r2SCAN+D3(BJ) run on α-AuO2F6, 4 GPa finished: atomic volume = 11.2 Å³/atom [measured: AuO2F6 (P-1) at ambient pressure: volume 13.27 Å³/atom (diffraction)]
DFT-PBEsol run on CaMgS2 (calcium magnesium sulfide) (R-3m), fixed SrMgS2 cell finished: minimum optical phonon frequency ω_min at the Γ point (imaginary modes negative) = 137.4 1/cm